Relaxed structures from a DFT study of Be on Zr's site in HfZrO4 (Cmmm)

They can include metastable forms and reference structures, such as a clean host or a free molecule. Learned potentials proposed many of the starting structures, and made any amorphous part.

A periodic cell (BeHf12O48Zr11, charge -2), relaxed in r2SCAN with forces of up to 0.18 eV/Å left:
72
Lattice="6.855 -6.8707 0 -6.855 -6.8707 0 0 0 -9.7154" pbc="T T T"
Hf -3.419 -10.268 -9.669
O -1.328 -10.327 -9.71
Hf -0.016 -6.87 -9.714
O 4.744 -6.895 -9.713
Hf -3.412 -3.474 -9.714
O -1.329 -3.43 -9.704
O -2.071 -6.716 -9.544
O -0.023 -12.418 -8.096
Zr 0.009 -10.314 -8.096
O -3.426 -9.097 -8.096
O 3.394 -9.024 -8.095
O 0.025 -8.203 -8.096
Zr 3.418 -6.892 -8.095
Be -2.579 -6.206 -8.096
O 0.035 -5.53 -8.096
O -3.285 -4.789 -8.096
O 3.417 -4.813 -8.096
Zr 0.039 -3.416 -8.095
O 0 -1.324 -8.096
O -2.071 -6.716 -6.647
Hf -3.419 -10.268 -6.522
O -1.327 -10.327 -6.481
O 1.357 -10.345 -6.473
Hf -6.831 -6.868 -6.475
Hf -0.016 -6.87 -6.478
O 2.064 -6.883 -6.469
O 4.744 -6.894 -6.478
Hf -3.412 -3.475 -6.477
O -1.328 -3.431 -6.487
O 1.347 -3.44 -6.453
O -4.895 -6.84 -6.241
Zr -3.416 -6.878 -4.959
Zr -0.007 -10.329 -4.858
O -3.373 -8.991 -4.869
O 3.433 -9 -4.87
O -0.055 -8.2 -4.883
Zr 3.43 -6.863 -4.852
O -0.001 -5.552 -4.851
Zr -0.006 -3.43 -4.855
O -0.088 -12.408 -4.828
O 3.426 -4.772 -4.83
O -3.395 -4.75 -4.843
O -0.066 -1.344 -4.842
Hf -3.42 -10.307 -3.237
O -1.338 -10.288 -3.238
O 1.345 -10.304 -3.237
Hf -6.81 -6.886 -3.238
O -4.76 -6.871 -3.238
O -2.071 -6.867 -3.237
Hf -0.052 -6.882 -3.238
O 2.059 -6.917 -3.238
O 4.763 -6.901 -3.238
O -1.344 -3.454 -3.237
Hf -3.421 -3.432 -3.237
O 1.35 -3.407 -3.237
O -0.088 -12.408 -1.648
Zr -0.007 -10.329 -1.617
O -3.372 -8.99 -1.607
O 3.432 -9 -1.605
O -0.055 -8.2 -1.593
Zr 3.43 -6.863 -1.624
O -0.002 -5.552 -1.625
O -3.395 -4.75 -1.631
O 3.425 -4.772 -1.646
Zr -0.006 -3.43 -1.619
O -0.066 -1.344 -1.635
Zr -3.415 -6.878 -1.515
O -4.895 -6.842 -0.236
O 1.357 -10.344 -0.003
Hf -6.831 -6.869 -0.001
O 2.064 -6.883 -0.007
O 1.346 -3.44 -0.022

A periodic cell (BeHf12O48Zr11), relaxed in r2SCAN with forces of up to 0.58 eV/Å left:
72
Lattice="6.855 -6.8707 0 -6.855 -6.8707 0 0 0 -9.7154" pbc="T T T"
Hf -3.432 -10.246 -9.673
Hf -3.432 -3.456 -9.665
O 1.34 -3.439 -9.696
O -3.432 -6.844 -9.307
O 0.047 -12.436 -8.157
O 0.01 -1.31 -8.172
Zr 0.009 -10.305 -8.097
O 3.402 -8.896 -8.113
O 0.018 -8.196 -8.119
O -0.036 -5.551 -8.106
O 3.401 -4.744 -8.1
O -3.43 -4.588 -8.071
Zr -0.022 -3.446 -8.097
O -3.426 -9.011 -8.013
Zr 3.31 -6.842 -8.043
Be -3.417 -7.423 -7.682
O -4.72 -7.013 -6.618
O -2.147 -7.016 -6.62
O -1.349 -10.351 -6.488
O 1.32 -10.267 -6.459
Hf 3.411 -10.293 -6.516
Hf -6.766 -6.891 -6.522
Hf -0.114 -6.891 -6.502
O 4.783 -6.849 -6.525
O 1.32 -3.454 -6.465
O -1.349 -3.362 -6.482
O 2.04 -6.847 -6.431
Hf 3.411 -3.453 -6.446
Zr -3.432 -6.843 -5.009
O 0.037 -12.433 -4.896
Zr -0.032 -10.306 -4.862
O -0.061 -8.192 -4.861
Zr 3.489 -6.874 -4.883
O -0.121 -5.55 -4.891
O -3.414 -4.752 -4.876
Zr -0.037 -3.43 -4.861
O -0.017 -1.308 -4.867
O -3.415 -8.983 -4.841
O 3.433 -8.945 -4.814
O 3.435 -4.764 -4.814
Hf -0.001 -13.728 -3.261
O 1.332 -10.307 -3.256
O -4.785 -6.869 -3.342
Hf -0.025 -6.855 -3.265
O 2.046 -6.832 -3.299
O 1.331 -3.441 -3.26
O -1.353 -10.333 -3.21
Hf 3.416 -10.274 -3.234
O -2.113 -6.866 -3.249
O 4.779 -6.835 -3.197
O -1.352 -3.407 -3.208
Hf 3.415 -3.43 -3.219
Zr -3.476 -6.845 -1.764
Zr 3.301 -6.853 -1.671
O 0.106 -12.437 -1.573
Zr 0.02 -10.288 -1.617
O -3.514 -8.948 -1.608
O 3.394 -8.941 -1.645
O 0.001 -8.18 -1.642
O -0.006 -5.541 -1.631
O -3.493 -4.759 -1.618
O 3.398 -4.736 -1.591
Zr 0.024 -3.434 -1.616
O 0.098 -1.285 -1.58
O -2.059 -6.936 -0.153
O -1.35 -10.31 -0.009
O 1.333 -10.269 -0.003
Hf 0.013 -6.867 -0.004
Hf 6.566 -6.863 -0.007
O 2.028 -6.837 -0.007
O 4.662 -6.838 -0.021
O -1.343 -3.397 -0.028

A periodic cell (BeHf12O48Zr11, charge +2), relaxed in r2SCAN with forces of up to 0.44 eV/Å left:
72
Lattice="6.855 -6.8707 0 -6.855 -6.8707 0 0 0 -9.7154" pbc="T T T"
O 4.671 -6.904 -9.711
O -1.382 -3.446 -9.713
O -2.174 -6.994 -9.603
O -0.045 -12.423 -8.17
O 0.064 -1.295 -8.154
Zr -0.005 -10.302 -8.115
O 3.394 -9.044 -8.114
O -3.354 -8.946 -8.122
O 0.007 -8.202 -8.128
Be -2.711 -7.469 -8.114
Zr 3.228 -6.866 -8.106
O 0.018 -5.559 -8.114
O 3.367 -4.767 -8.123
Zr -0.001 -3.446 -8.114
O -4.16 -6.246 -7.984
O -3.607 -4.862 -8.016
O -4.752 -6.527 -6.692
O -2.091 -7.037 -6.636
O 4.743 -6.886 -6.558
Hf -3.441 -10.282 -6.518
O -1.359 -10.339 -6.498
O 1.324 -10.29 -6.476
Hf -0.034 -6.883 -6.495
Hf 6.754 -6.845 -6.535
O -1.373 -3.406 -6.51
O 1.333 -3.439 -6.499
Hf 3.397 -10.23 -6.413
O 2.068 -6.907 -6.438
Zr -3.341 -6.871 -4.997
O 0.02 -12.442 -4.886
Zr -0.029 -10.309 -4.873
O -3.488 -8.954 -4.9
O -0.009 -8.198 -4.867
Zr 3.515 -6.831 -4.867
O -0.049 -5.549 -4.899
O -3.395 -4.769 -4.879
O 3.436 -4.746 -4.875
Zr -0.018 -3.431 -4.883
O 0.103 -1.293 -4.93
O 3.412 -8.98 -4.826
O -2.033 -6.879 -3.364
O 1.332 -10.334 -3.251
Hf -6.731 -6.877 -3.253
O -4.663 -6.866 -3.258
Hf 0.078 -6.874 -3.283
O 2.108 -6.845 -3.285
O 1.319 -3.464 -3.252
O -1.367 -3.403 -3.253
Hf 3.396 -3.421 -3.266
O -1.378 -10.305 -3.249
O 4.82 -6.886 -3.232
Hf -3.451 -3.473 -3.247
O -0.067 -8.184 -1.66
Zr -3.16 -6.889 -1.747
Zr 3.395 -6.838 -1.677
O 0.073 -12.451 -1.592
Zr -0.026 -10.31 -1.636
O 3.401 -9.005 -1.628
O -3.483 -8.937 -1.625
O -0.127 -5.567 -1.642
O -3.448 -4.824 -1.591
O 3.422 -4.748 -1.643
Zr -0.021 -3.439 -1.632
O 0.069 -1.31 -1.59
Hf 3.391 -10.27 -0.064
O 2.024 -6.888 -0.067
Hf -3.442 -10.28 -0.008
O -1.362 -10.327 -0.026
O 1.331 -10.304 -0.028
Hf -0.075 -6.873 -0.013
Hf 6.592 -6.874 -0.014
O 1.33 -3.45 -0.026

A periodic cell (BeHf12O48Zr11, charge +1, atomic moments summing to 0.9 μB), relaxed in r2SCAN with forces of up to 0.26 eV/Å left:
72
Lattice="6.855 -6.8707 0 -6.855 -6.8707 0 0 0 -9.7154" pbc="T T T"
Hf -3.435 -10.181 -9.686
O -3.797 -6.151 -8.71
O -3.536 -4.894 -8.287
O 0.056 -12.457 -8.155
O 0.033 -1.335 -8.163
Zr 0.001 -10.319 -8.119
O 3.397 -9.037 -8.097
O -3.489 -8.892 -8.063
O 0.044 -8.223 -8.106
Zr 3.284 -6.819 -8.064
O -0.027 -5.577 -8.132
O 3.393 -4.721 -8.108
Zr -0.004 -3.472 -8.12
Be -3.454 -7.372 -7.525
O -2.179 -6.985 -6.564
O 4.776 -6.877 -6.554
O 1.348 -10.367 -6.493
Hf -3.454 -10.271 -6.475
O -1.362 -10.325 -6.516
O -4.745 -7.024 -6.489
Hf -6.787 -6.91 -6.507
Hf -0.13 -6.902 -6.516
O -1.389 -3.466 -6.528
O 1.315 -3.442 -6.477
Hf 3.405 -10.224 -6.409
O 2.058 -6.862 -6.445
O 0.013 -12.455 -4.888
Zr -0.047 -10.338 -4.879
O 3.434 -8.974 -4.874
O -0.029 -8.222 -4.887
Zr -3.464 -6.854 -4.909
Zr 3.528 -6.803 -4.89
O -0.087 -5.569 -4.904
O -3.414 -4.748 -4.887
O 3.443 -4.731 -4.86
Zr -0.044 -3.458 -4.874
O -0.041 -1.339 -4.861
O -3.413 -8.976 -4.844
O 1.334 -10.347 -3.285
O -4.753 -6.854 -3.257
Hf 0.049 -6.888 -3.288
O 2.101 -6.821 -3.321
Hf -3.447 -3.457 -3.258
O 1.323 -3.458 -3.281
Hf -3.454 -10.259 -3.23
O -1.364 -10.326 -3.23
Hf -6.8 -6.886 -3.237
O -2.058 -6.855 -3.245
O 4.792 -6.83 -3.212
O -1.367 -3.444 -3.226
O 3.398 -8.929 -1.711
O 0.093 -8.223 -1.698
Zr -3.25 -6.813 -1.671
Zr 3.336 -6.759 -1.678
O 0.047 -5.563 -1.655
O 0.085 -12.452 -1.563
Zr 0.011 -10.31 -1.642
O -3.552 -8.918 -1.611
O -3.474 -4.727 -1.603
O 3.408 -4.7 -1.597
Zr 0.021 -3.47 -1.633
O 0.077 -1.322 -1.578
O -1.989 -7.038 -0.199
Hf 3.41 -10.123 -0.116
O -1.355 -10.295 -0.021
O 1.35 -10.278 -0.019
Hf -0.028 -6.912 -0.026
O 2.076 -6.907 -0.027
O 4.678 -6.896 -0.012
Hf 6.59 -6.891 -0.005
O 1.337 -3.459 0
O -1.378 -3.428 -0.025

A periodic cell (BeHf12O48Zr11, charge +3, atomic moments summing to 0.9 μB), relaxed in r2SCAN:
72
Lattice="6.855 -6.8707 0 -6.855 -6.8707 0 0 0 -9.7154" pbc="T T T"
O 1.352 -10.321 -9.709
O -1.381 -3.449 -9.711
O -2.17 -7.007 -9.594
O -0.069 -12.442 -8.163
O 0.091 -1.299 -8.15
Zr -0.027 -10.325 -8.117
O -3.278 -8.982 -8.126
O 3.395 -9.044 -8.111
O -0.143 -8.213 -8.135
Be -2.406 -7.688 -8.144
Zr 3.218 -6.852 -8.108
O 0.051 -5.567 -8.12
O 3.363 -4.779 -8.122
Zr 0.012 -3.454 -8.117
O -3.627 -4.945 -7.967
O -4.359 -6.066 -7.945
O -2.107 -7.024 -6.683
O -4.766 -6.438 -6.677
O 4.72 -6.916 -6.551
O -1.356 -10.366 -6.488
Hf -3.441 -10.291 -6.514
O 1.348 -10.311 -6.503
Hf -0.024 -6.874 -6.495
Hf 6.703 -6.881 -6.52
O -1.38 -3.411 -6.524
O 1.337 -3.445 -6.494
Hf 3.41 -10.137 -6.364
O 2.056 -6.936 -6.441
Zr -3.266 -6.856 -4.977
O 0.012 -12.457 -4.896
Zr -0.026 -10.327 -4.876
O -3.467 -8.932 -4.917
O -0.026 -8.21 -4.877
Zr 3.504 -6.8 -4.851
O -0.087 -5.565 -4.902
O -3.364 -4.749 -4.895
O 3.438 -4.734 -4.872
Zr -0.02 -3.443 -4.879
O 0.086 -1.31 -4.925
O 3.415 -8.957 -4.785
O 1.343 -10.357 -3.263
Hf -3.449 -10.263 -3.271
Hf -6.713 -6.881 -3.256
O -4.649 -6.853 -3.286
O -2.031 -6.881 -3.327
Hf 0.085 -6.9 -3.283
O 2.106 -6.829 -3.288
O 1.327 -3.468 -3.265
O -1.363 -10.314 -3.245
O 4.819 -6.867 -3.232
Hf -3.443 -3.509 -3.239
O -1.362 -3.413 -3.247
O 3.403 -8.983 -1.662
O -0.037 -8.2 -1.662
Zr -3.183 -6.884 -1.722
Zr 3.399 -6.81 -1.685
O -0.115 -5.575 -1.65
O 3.419 -4.738 -1.659
O 0.102 -12.466 -1.582
Zr -0.002 -10.325 -1.636
O -3.488 -8.933 -1.618
O -3.448 -4.811 -1.566
Zr -0.005 -3.445 -1.641
O 0.076 -1.321 -1.597
Hf 3.408 -10.184 -0.106
O 2.022 -6.918 -0.063
O -1.355 -10.363 -0.048
Hf -0.061 -6.863 -0.036
O 4.658 -6.923 -0.001
Hf 6.579 -6.896 -0.021
O 1.339 -3.457 -0.025
Hf 3.416 -3.429 -0.017

A periodic cell (BeHf12O48Zr11, charge +1, atomic moments summing to 0.9 μB), relaxed in r2SCAN with forces of up to 0.39 eV/Å left:
72
Lattice="6.855 -6.8707 0 -6.855 -6.8707 0 0 0 -9.7154" pbc="T T T"
O 4.669 -6.85 -9.714
Hf 6.586 -6.86 -9.706
Hf -3.425 -3.456 -9.697
O -2.199 -6.99 -9.595
O -0.039 -12.424 -8.135
Zr 0.018 -10.301 -8.118
O -3.275 -8.995 -8.121
O 3.399 -8.914 -8.126
O 0.012 -8.192 -8.125
Be -2.787 -7.449 -8.103
Zr 3.188 -6.856 -8.11
O -0.002 -5.548 -8.117
O 3.375 -4.754 -8.119
O -3.417 -4.634 -8.115
Zr -0.002 -3.436 -8.118
O -0.017 -1.297 -8.141
O -4.371 -6.781 -7.977
O -4.817 -6.852 -6.691
O -2.115 -7.017 -6.637
Hf -3.415 -10.297 -6.507
O -1.332 -10.342 -6.488
O 1.339 -10.283 -6.489
Hf -0.06 -6.872 -6.498
O 4.698 -6.852 -6.542
Hf 6.68 -6.861 -6.507
Hf -3.425 -3.438 -6.542
O -1.331 -3.371 -6.492
O 1.353 -3.414 -6.506
O 2.031 -6.863 -6.434
Zr -3.331 -6.863 -4.974
O 0.051 -12.437 -4.897
Zr 0.003 -10.3 -4.877
O -3.453 -8.956 -4.892
O -0.023 -8.185 -4.865
Zr 3.472 -6.873 -4.864
O -0.077 -5.543 -4.895
O -3.415 -4.784 -4.91
O 3.439 -4.748 -4.867
Zr 0.002 -3.419 -4.882
O 0.054 -1.288 -4.898
O 3.426 -8.965 -4.84
O -1.349 -10.314 -3.251
O 1.35 -10.322 -3.257
Hf 3.428 -10.296 -3.263
O -4.683 -6.868 -3.261
O -2.047 -6.878 -3.334
Hf 0.062 -6.857 -3.272
O 2.084 -6.826 -3.272
O -1.342 -3.404 -3.254
O 1.341 -3.45 -3.256
Hf 3.423 -3.433 -3.261
Hf -6.747 -6.857 -3.242
O 4.817 -6.856 -3.237
O 3.417 -8.972 -1.671
O -0.078 -8.175 -1.659
Zr -3.191 -6.866 -1.731
Zr 3.392 -6.877 -1.669
O 0.099 -12.441 -1.574
Zr 0.01 -10.296 -1.636
O -3.473 -8.933 -1.617
O -0.134 -5.551 -1.635
O -3.439 -4.81 -1.607
O 3.429 -4.746 -1.65
Zr 0.005 -3.421 -1.632
O 0.087 -1.287 -1.577
O 1.996 -6.854 -0.08
Hf -3.415 -10.296 -0.013
O -1.334 -10.344 -0.036
O 1.342 -10.269 -0.029
Hf -0.104 -6.867 -0.012
O -1.335 -3.383 -0.031
O 1.353 -3.433 -0.014

A periodic cell (BeHf12O48Zr11, charge +1, atomic moments summing to 0.9 μB), relaxed in r2SCAN with forces of up to 0.32 eV/Å left:
72
Lattice="6.855 -6.8707 0 -6.855 -6.8707 0 0 0 -9.7154" pbc="T T T"
O -2.099 -7.078 -9.654
Hf 6.59 -6.886 -9.703
O -3.918 -6.118 -8.592
O -3.552 -4.868 -8.224
O 0.041 -1.326 -8.151
O 0.016 -12.449 -8.141
Zr 0.015 -10.327 -8.114
O 3.389 -9.036 -8.1
O -3.373 -8.915 -8.13
O 0.054 -8.226 -8.108
Be -2.764 -7.414 -8.131
Zr 3.27 -6.835 -8.062
O 0.024 -5.571 -8.126
O 3.373 -4.737 -8.11
Zr 0.01 -3.459 -8.115
O -2.102 -6.993 -6.703
O 4.731 -6.892 -6.552
O 1.347 -10.367 -6.474
O -1.352 -10.322 -6.518
Hf -3.44 -10.238 -6.507
Hf -0.051 -6.894 -6.497
O -1.377 -3.453 -6.529
O 1.328 -3.409 -6.475
Hf 0.016 -0.025 -6.485
Hf 3.41 -10.225 -6.405
O 2.065 -6.881 -6.427
O -4.892 -6.888 -6.284
Zr -3.418 -6.87 -5.062
Zr -0.053 -10.344 -4.872
O -3.392 -8.975 -4.866
O 3.431 -8.986 -4.853
O -0.03 -8.215 -4.873
Zr 3.55 -6.808 -4.87
O -0.084 -5.566 -4.895
O -3.37 -4.753 -4.891
O 3.446 -4.733 -4.88
Zr -0.046 -3.44 -4.87
O -0.09 -12.44 -4.837
O -0.092 -1.343 -4.828
O 1.337 -10.357 -3.272
Hf -3.45 -10.278 -3.261
O -2.04 -6.875 -3.266
Hf 0.049 -6.888 -3.282
O 2.096 -6.825 -3.302
Hf -3.444 -3.492 -3.256
O 1.323 -3.461 -3.266
O -1.367 -10.314 -3.222
Hf -6.765 -6.885 -3.226
O -4.714 -6.857 -3.229
O 4.79 -6.852 -3.189
O -1.366 -3.449 -3.219
O 3.396 -8.96 -1.692
O 0.013 -8.212 -1.665
Zr -3.222 -6.858 -1.743
Zr 3.35 -6.798 -1.673
O 0.081 -12.455 -1.554
Zr 0.002 -10.322 -1.635
O -3.505 -8.934 -1.62
O -0.053 -5.575 -1.623
O -3.442 -4.772 -1.586
O 3.411 -4.728 -1.627
Zr 0.004 -3.457 -1.627
O 0.073 -1.324 -1.561
Hf 3.41 -10.161 -0.102
O -1.346 -10.333 -0.02
O 1.351 -10.288 -0.026
Hf -3.426 -10.248 -0.001
Hf -0.038 -6.908 -0.014
O 2.046 -6.907 -0.034
O 4.672 -6.898 0.001
O 1.345 -3.457 -0.012
O -1.374 -3.429 -0.006

A periodic cell (BeHf24O96Zr23, charge +1, atomic moments summing to 0.9 μB), relaxed in r2SCAN with forces of up to 0.15 eV/Å left:
144
Lattice="-13.71 0 0 -6.855 -6.8707 9.7154 -6.855 6.8707 9.7154" pbc="T T T"
Zr -3.564 0.023 1.68
Be -10.324 -0.477 2.232
O -9.035 -0.092 3.18
O -15.803 0.019 3.206
Hf -13.65 -0.01 3.235
Hf -6.986 -0.004 3.221
O -11.608 -0.135 3.275
O -4.827 0.032 3.286
O -3.429 -2.086 4.849
O -13.696 1.327 4.839
O -6.936 1.331 4.844
Zr -13.727 -3.422 4.86
Zr -6.874 -3.422 4.856
O -10.266 -2.103 4.894
O -13.745 -1.313 4.864
O -6.89 -1.313 4.862
Zr -17.114 0.037 4.851
Zr -10.283 0.029 4.854
O -10.274 2.138 4.865
O -17.136 2.154 4.88
Zr -13.731 3.436 4.862
Zr -6.874 3.438 4.86
Hf -17.15 -3.413 6.43
O -8.203 -3.458 6.498
O -15.071 -3.439 6.484
O -12.37 -3.422 6.474
Hf -10.288 -3.416 6.492
O -5.517 -3.425 6.471
Hf -13.713 0.012 6.48
O -11.636 0.016 6.482
O -8.94 0.017 6.498
Hf -6.861 0.016 6.466
O -15.796 0.061 6.484
O -4.777 0.061 6.469
O -12.362 3.427 6.464
Hf -10.285 3.427 6.525
O -5.521 3.442 6.464
Hf -17.153 3.493 6.493
O -15.067 3.475 6.485
O -8.203 3.475 6.501
O -17.147 -2.032 8.018
O -13.678 -5.538 8.074
O -10.301 -4.753 8.108
O -17.175 -4.703 8.119
Zr -13.709 -3.433 8.091
Zr -6.853 -3.415 8.095
O -10.286 -2.107 8.11
O -13.717 -1.315 8.093
O -6.855 -1.311 8.091
Zr -10.293 -0.001 8.092
Zr -17.148 0.131 8.082
O -13.72 1.335 8.102
O -6.845 1.341 8.102
O -10.284 2.124 8.112
O -17.133 2.205 8.134
Zr -6.835 3.444 8.109
Zr -13.7 3.45 8.099
O -10.3 4.775 8.102
O -17.245 4.856 8.112
O -13.621 5.551 8.051
O -6.77 -5.553 8.164
O -6.778 5.586 8.163
Hf -17.147 -3.23 9.604
O -11.639 -6.856 9.709
Hf -7.117 -6.851 9.739
O -9.025 -6.849 9.729
O -8.203 -3.457 9.719
O -19.212 -3.371 9.716
O -15.085 -3.426 9.714
O -12.377 -3.427 9.721
Hf -10.293 -3.428 9.728
O -18.479 0.001 9.716
O -15.805 -0.002 9.715
Hf -13.713 0.004 9.716
O -11.632 0.009 9.722
O -8.932 0.01 9.709
Hf -6.859 0.009 9.709
O -12.365 3.433 9.719
O -19.211 3.45 9.73
O -15.059 3.504 9.712
Hf -10.286 3.453 9.731
O -8.2 3.469 9.715
Hf -13.732 6.863 9.714
Hf -17.131 3.594 9.76
O -17.519 -6.122 10.756
O -17.249 -4.864 11.161
O -20.507 -5.551 11.305
O -13.743 -5.547 11.329
O -10.314 -4.744 11.348
Zr -20.565 -3.418 11.332
Zr -13.717 -3.435 11.334
O -10.281 -2.1 11.339
O -20.561 -1.313 11.335
O -13.718 -1.318 11.34
Zr -10.264 0.011 11.318
Zr -17.147 0.066 11.327
O -20.557 1.333 11.329
O -13.722 1.331 11.334
O -10.276 2.128 11.335
O -17.133 2.173 11.33
Zr -20.556 3.438 11.337
Zr -13.71 3.446 11.336
O -10.309 4.782 11.333
O -20.53 5.571 11.287
O -13.673 5.552 11.344
O -17.138 -2.147 11.353
O -17.195 4.876 11.393
O -19.207 -3.457 12.948
O -15.09 -3.453 12.937
O -21.913 -3.432 12.945
O -15.783 0.009 12.933
O -11.629 0.016 12.939
O -21.915 3.463 12.942
O -15.064 3.452 12.949
Hf -10.288 3.462 12.938
O -12.38 -3.42 12.961
Hf -10.291 -3.416 12.963
O -22.643 0.015 12.954
Hf -20.559 0.013 12.955
O -18.462 0.013 12.965
Hf -13.704 0.009 12.951
O -19.228 3.449 12.968
O -12.371 3.436 12.963
Hf -17.148 3.489 12.97
Hf -17.148 -3.34 13.056
Zr -10.32 0.021 14.542
O -17.128 -2.09 14.588
O -10.285 -2.08 14.575
O -20.554 -1.319 14.562
O -13.714 -1.31 14.586
Zr -17.069 0.066 14.565
O -20.562 1.335 14.563
O -13.714 1.326 14.584
O -17.126 2.134 14.574
O -10.28 2.134 14.557
O -18.462 0.026 16.143
O -22.618 0.038 16.176
Hf -20.514 0.01 16.176
O -15.771 0.018 16.232
Hf -13.66 0.013 16.208
O -11.602 0.039 16.189
Zr -17.22 0.016 17.787
Zr -23.803 0.09 17.765
O -22.549 -0.128 19.243

A periodic cell (BeHf24O96Zr23, charge +1, atomic moments summing to 0.9 μB), relaxed in r2SCAN with forces of up to 0.18 eV/Å left:
144
Lattice="-13.71 0 0 -6.855 -6.8707 9.7154 -6.855 6.8707 9.7154" pbc="T T T"
O -10.756 0.787 1.146
Be -9.597 -0.522 1.613
Zr -3.55 0.022 1.673
O -8.94 -0.1 3.039
O -15.827 0.019 3.195
Hf -13.68 0.013 3.241
Hf -6.896 0.003 3.232
O -4.795 0.021 3.287
O -11.738 0.022 3.457
Zr -10.249 0.026 4.7
O -6.912 1.336 4.836
O -10.209 2.148 4.848
Zr -13.705 -3.409 4.852
Zr -6.848 -3.424 4.852
O -17.118 -2.103 4.854
O -10.232 -2.092 4.863
O -13.787 -1.319 4.868
O -6.866 -1.314 4.857
Zr -17.076 0.028 4.864
O -13.793 1.347 4.867
O -17.113 2.149 4.867
Zr -13.723 3.434 4.857
Hf -17.132 -3.433 6.428
O -11.614 0.02 6.433
O -15.056 -3.452 6.475
O -8.185 -3.456 6.484
O -12.356 -3.434 6.473
Hf -10.269 -3.408 6.467
O -5.495 -3.439 6.475
O -15.782 0.035 6.497
Hf -13.672 0.013 6.465
O -8.916 0.023 6.47
Hf -6.858 0.018 6.466
O -4.761 0.049 6.463
O -12.344 3.434 6.453
Hf -10.262 3.421 6.508
Hf -17.13 3.479 6.471
O -15.052 3.489 6.486
O -8.179 3.488 6.498
O -5.498 3.45 6.461
O -17.133 -2.063 8.025
Zr -10.277 0.004 8.017
O -13.764 -5.556 8.095
O -10.276 -4.75 8.089
O -17.122 -4.747 8.135
Zr -13.707 -3.424 8.087
Zr -6.845 -3.41 8.09
O -10.27 -2.106 8.086
O -13.707 -1.32 8.088
O -6.837 -1.309 8.087
Zr -17.136 0.095 8.078
O -13.697 1.332 8.093
O -6.823 1.347 8.096
O -10.264 2.128 8.099
O -17.116 2.177 8.1
Zr -13.68 3.437 8.089
Zr -6.814 3.448 8.103
O -17.174 4.841 8.112
O -10.276 4.778 8.09
O -13.682 5.561 8.065
O -6.767 -5.548 8.16
O -6.755 5.591 8.164
Hf -17.136 -3.261 9.615
O -9.005 -6.854 9.729
Hf -7.091 -6.843 9.746
O -19.2 -3.382 9.707
O -15.069 -3.429 9.721
O -12.362 -3.431 9.699
Hf -10.278 -3.419 9.706
O -8.19 -3.443 9.713
O -18.467 -0.001 9.716
O -15.785 0.002 9.712
Hf -13.688 0.003 9.708
O -11.613 0.008 9.695
O -8.917 0.011 9.684
Hf -6.849 0.017 9.705
O -12.339 3.441 9.703
O -19.183 3.454 9.724
Hf -17.102 3.513 9.731
O -15.026 3.456 9.704
Hf -10.262 3.451 9.717
O -8.176 3.477 9.71
Hf -13.703 6.86 9.717
O -15.775 6.688 9.809
O -17.242 -4.835 11.216
O -20.538 -5.533 11.303
O -13.68 -5.545 11.319
O -10.304 -4.744 11.329
Zr -20.549 -3.411 11.328
Zr -13.692 -3.432 11.328
O -17.121 -2.142 11.342
O -10.272 -2.101 11.324
O -20.547 -1.306 11.33
O -13.689 -1.318 11.334
Zr -10.248 0.012 11.277
Zr -17.131 0.051 11.32
O -20.539 1.341 11.327
O -13.69 1.325 11.332
O -10.259 2.127 11.324
O -17.126 2.158 11.331
Zr -13.676 3.433 11.328
Zr -20.533 3.451 11.331
O -17.052 4.849 11.318
O -10.292 4.78 11.326
O -13.636 5.543 11.334
O -20.514 5.581 11.292
O -21.902 -3.413 12.934
O -15.064 -3.431 12.929
Hf -10.276 -3.419 12.944
O -22.633 0.014 12.947
Hf -20.547 0.018 12.948
O -15.76 0.005 12.934
Hf -13.681 0.006 12.949
O -11.606 0.012 12.926
O -15.032 3.441 12.942
O -21.893 3.454 12.934
Hf -17.116 3.526 12.938
Hf -10.265 3.46 12.932
O -19.197 -3.452 12.953
O -12.361 -3.42 12.959
Hf -17.132 -3.336 13.05
O -18.446 0.008 12.963
O -12.344 3.433 12.96
O -19.197 3.485 12.954
Zr -10.308 0.013 14.52
O -17.106 2.146 14.548
Zr -13.712 -3.425 14.572
O -23.984 -2.083 14.563
O -17.113 -2.08 14.585
O -20.543 -1.31 14.562
O -13.667 -1.304 14.592
Zr -17.054 0.078 14.555
O -20.543 1.339 14.561
O -13.664 1.322 14.587
O -23.976 2.12 14.552
O -22.589 0.019 16.158
Hf -20.486 0.011 16.163
O -18.444 0.035 16.154
O -15.738 0.022 16.22
Hf -13.627 0.018 16.217
O -11.539 0.035 16.257
Zr -23.727 0.049 17.75
Zr -17.171 0.016 17.78
O -18.493 0.011 19.4
